Simulation summary

Nb₃HfO₈ in Pmmm, +1% [100] uniaxial strain | PET-OMAD-S (machine-learned potential) | strain energy Es 0.795 meV/atom | uniaxial normal stress (compression negative) 2.127 GPa
TiPtSi in Pnma | optPBE-vdW | cell volume per atom 15 Å³ per atom
Sb₂S₃ in P2₁/m | SOGGA11 | directionally averaged hole effective mass (harmonic mean) 0.248 m_e | median optical excitation energy 2.797 eV
rock-salt ZrS in Fm3̄m | PBEsol | cell volume per atom 17 Å³ per atom [experimental value: ZrS (P4/nmm): volume = 19.88 Å³/atom (diffraction)]
BaRhRuSn₂ in P4/nmm | SevenNet-l3i5 (machine-learned potential) (remark: without LO-TO splitting) | top zone-centre optical mode 172 cm⁻¹
SrSnZr₂O₆ in R3, at p = 4 GPa | r2SCAN (remark: doubtful) | directionally averaged hole effective mass (harmonic mean) 2.756 m_e
LaRu2GeSi in I4mm, +2.25% biaxial strain in the (001) plane, other dimensions held | PBEsol | electronic DOS in a window of about ±0.2 eV centered on the Fermi energy 0.456 states/eV per atom | strain energy Es 18.44 meV/atom | average in-plane stress (tensile positive) 7.326 GPa
Ga₃AlBP₅ in R3m | r2SCAN | bulk elastic modulus 96 GPa
Ni₈CuRhAl₁₀ in I4/mmm, +1.5% (001) biaxial strain | PET-OMat-S (machine-learned potential) | strain energy Es 2.407 meV/atom | average in-plane stress (tensile positive) 2.116 GPa
Hf₃SSe₃Te₂ in Cm, -0.8% (100) biaxial strain | r2SCAN+D3(BJ) | a 14.34 angstrom | cell length b 3.775 angstrom | lattice parameter c 9.239 angstrom | crystal density 7.374 g cm⁻³ | average nearest-neighbor distance 2.659 angstrom | minimum distance from S to its nearest neighbors 2.524 angstrom
Gd₃Co₂Zn in P4/mmm | PET-OMat-S (machine-learned potential) | second-order elastic constant C44 27.56 GPa | Poisson's ratio (Hill) 0.281 | longitudinal wave speed cL in a polycrystal 3.357 km/s | shear sound speed (polycrystalline) 1.851 km/s | θD^el 222.9 K
VFe5Al4 in P4/mmm | PBEsol | computed band gap 0.0 eV